DFT results

r²SCAN predicts that monoclinic Sc2Ga3Si2 in C2/m, No. 12 has a G-modulus of 63.9 GPa, a Young's modulus of elasticity of 156 GPa, a Poisson coefficient of 0.22, a ρ of 4.96 g/cm³, an incompressibility K of 91.9 GPa and a universal anisotropy of 0.17.
r2SCAN+rVV10 gives cubic CeTe in Pm-3m, No. 221 a V/N of 29.5 Å³/atom. In experiments on CeTe (Fm-3m), the volume is 31.95 Å³/atom (diffraction).
r²SCAN gives BaMg2Ag2 in I4/mmm an interband contribution to ε2 at 3 eV of 3.9 and an interband contribution to ε2 at 5 eV of 2.5.
r²SCAN predicts that tetragonal SrAuZn2Ge in I4mm, No. 107 has a principal component of the electric field gradient at the strontium site of 4.06 ×10²¹ V/m², a (Vxx − Vyy)/Vzz at the Sr site of 0.00, a Sr NQCC (absolute value) of 29.9 MHz, a highest ν_NQR(Sr) of 4.99 MHz, a principal component of the electric field gradient at the zinc site of 1.62 ×10²¹ V/m² and a (Vxx − Vyy)/Vzz at the Zn site of 0.30.
r²SCAN gives monoclinic Pt3GaB in P2_1/m, No. 11 a lightness in the CIE L*a*b* color space of 77, an a* of -2, a CIELAB b* of 2 and a CIELAB chroma C* of 3.
r²SCAN gives Fe2Sc3B2N3 in I4/mmm a total magnetic moment per atom of 0.27 Bohr magnetons per atom.
r²SCAN predicts that Y2RuPdAl4 in Amm2 has a G-modulus of 40.7 GPa, a Young's modulus of elasticity of 106 GPa, a Poisson coefficient of 0.30, a ρ of 5.38 g/cm³, an incompressibility K of 86.1 GPa and a universal anisotropy of 1.3.
r²SCAN predicts that tetragonal TaMn2Ga5 in I4/mmm, No. 139 has a theoretical bandgap energy of 0.00 eV.
r²SCAN gives monoclinic La3Cu2In4 in C2/m, No. 12 a n(La 5d) per atom summed over filled states of 2.2, an occupied La 5d band center relative to the Fermi level of -2.14 eV, a n(La 4f) per atom summed over filled states of 0.1, an occupied La 4f band center relative to the Fermi level of -1.43 eV, a n(Cu 3d) per atom summed over filled states of 9.7 and an occupied Cu 3d band center relative to the Fermi level of -2.98 eV.
r2SCAN+U predicts that CsFePO4·6H2O in P1 has a n(Cs 5p) per atom summed over filled states of 6.0, a barycentre of the filled part of the Cs 5p band referenced to the valence band edge Ev of -8.19 eV, a n(Fe 3d) per atom summed over filled states of 6.2, a barycentre of the filled part of the Fe 3d band referenced to the valence band edge Ev of -3.18 eV, a n(H 1s) per atom summed over filled states of 0.4 and a barycentre of the filled part of the H 1s band referenced to the valence band edge Ev of -8.85 eV.
r²SCAN gives tetragonal Mn2FePt in I-4m2, No. 119 a magnitude of ms(Fe) with SOC of 2.91 μB, a magnitude of ms(Pt) with SOC of 0.15 μB and a net spin moment with SOC of 2.82 μB per formula unit.
HSE06 gives orthorhombic In2Pu2Br7 in Cmmm, No. 65 a theoretical Eg (one spin channel) of 3.43 eV.